{"formula": "WTi2HfS8", "sg": "P-6m2", "xc": "r2SCAN", "calculated band gap [eV]": 0.0}
{"formula": "La2YAlO6", "sg": "P4/mmm, tetragonal", "xc": "SevenNet-0 (machine-learned potential)", "cell volume per atom [A^3/atom]": 14}
{"formula": "SrFI", "sg": "P63/mmc, hexagonal", "xc": "revPBE", "remark": "without LO-TO splitting", "highest optical phonon frequency at Γ [cm^-1]": 238}
{"formula": "MoW3Se6Te2", "case": "sheet, +2% uniaxial strain in its plane, at right angles to a shortest lattice vector, other dimensions held", "xc": "PBEsol", "remark": "doubtful", "ionization potential [eV]": 4.9}
{"formula": "B2NP", "sg": "P-6m2, hexagonal", "xc": "MS2", "remark": "doubtful: the gap is so narrow that the bands may be crossed or inverted", "calculated minimum direct band gap [eV]": 0.178}
{"formula": "AlPN2", "sg": "Pmma, orthorhombic", "xc": "LDA", "cell volume per atom [A^3/atom]": 11}
{"formula": "ZnO", "sg": "F-43m", "experiment": "ZnO (P63mc): volume 11.90 Å³/atom (293 K, diffraction)", "xc": "PET-MAD-S 1.6+D3(BJ) (machine-learned potential)", "cell volume per atom [A^3/atom]": 12}
{"formula": "Sc3YB2N6", "sg": "Cm, monoclinic", "xc": "PBE", "hole effective mass mh* harmonically averaged over directions [m0]": 1.533}
{"formula": "CuCl", "sg": "Fm-3m", "experiment": "CuCl (γ, zincblende, F-43m): density 4.14 g/cm³", "xc": "PBEsol", "ρ_calc [g/cm³]": 5.263, "avg. NN distance rNN [Å]": 2.500, "lattice constant a [Å]": 4.999, "shortest Cu nearest-neighbor distance [Å]": 2.500}
{"formula": "Ta3NbO10", "sg": "Pm, monoclinic", "xc": "PBEsol", "minimum distance from O to its nearest neighbors [Å]": 1.800, "longest O bond length in the first coordination shell [Å]": 2.209}
{"formula": "WTiS3Se", "sg": "P3m1, trigonal", "case": "at 4.5 GPa", "xc": "GFN1-xTB (tight binding)", "cell volume per atom [A^3/atom]": 16}
{"formula": "NiAg", "sg": "P63/mmc, hexagonal", "xc": "LDA", "remark": "doubtful", "magnetization M [μB/atom]": 0.0}
{"formula": "cubic spinel AgIn5S8", "sg": "F-43m, cubic", "case": "+1% biaxial strain in the (001) plane", "xc": "PW91", "cell volume per atom [A^3/atom]": 24}
{"formula": "CaMgPt6O8", "sg": "Pm-3, cubic", "xc": "LDA", "remark": "doubtful: it includes the strain energy of another functional's geometry", "enthalpy of formation [eV atom⁻¹]": -1.2}
{"formula": "SiSn", "sg": "Pm-3m", "xc": "GFN1-xTB (tight binding)", "ΔE (vs. P2/c phase) [meV per atom]": 207.7}
{"formula": "AlNbO4", "sg": "P2/c, monoclinic", "xc": "PBEsol", "incompressibility [GPa]": 211}
{"formula": "Mg2LaTaN4", "sg": "I-4m2", "xc": "PET-OMat-S (machine-learned potential)", "lowest zone-center optical phonon frequency (negative if imaginary) [cm^-1]": -222.9}
{"formula": "Mg2Cu", "sg": "Fddd, orthorhombic", "case": "+2% uniaxial strain along [010]", "experiment": "unstrained Mg2Cu (Fddd): volume 18.22 Å³/atom (diffraction)", "xc": "EAM (force field)", "remark": "doubtful: it relaxed to a cell whose proportions differ from the given one's by over 8%", "cell volume per atom [A^3/atom]": 20}
{"formula": "CdHg5S6", "sg": "Pm, monoclinic", "case": "-0.75% biaxial strain in the (001) plane", "xc": "Stillinger-Weber (force field)", "elastic strain energy [meV per atom]": 1.037, "average in-plane stress (tensile positive) [GPa]": -0.895}
{"formula": "Fe3CoB4", "sg": "Pm", "xc": "PET-OMat-S (machine-learned potential)", "cell volume per atom [A^3/atom]": 8}
{"formula": "C15 KBi2", "xc": "PBEsol", "cell volume per atom [A^3/atom]": 36}
{"formula": "HfMoC", "sg": "P3m1, trigonal", "xc": "SevenNet-l3i5 (machine-learned potential)", "c44 [GPa]": 78.71, "Poisson's ratio (Voigt–Reuss–Hill average)": 0.331, "speed of sound (longitudinal, polycrystalline) [km s⁻¹]": 5.395, "polycrystalline transverse sound velocity [km s⁻¹]": 2.713, "Debye temperature ΘD from the average sound velocity [K]": 372.9}
{"formula": "Hf2Ti2VN5", "sg": "C2/m, monoclinic", "xc": "PBE", "near-Fermi-level density of states (DOS, window half-width ≈ 0.2 eV) [states/eV per atom]": 0.375}
{"formula": "Ta2VC2", "sg": "R-3m, rhombohedral", "xc": "PET-OMat-S (machine-learned potential)", "cell volume per atom [A^3/atom]": 12}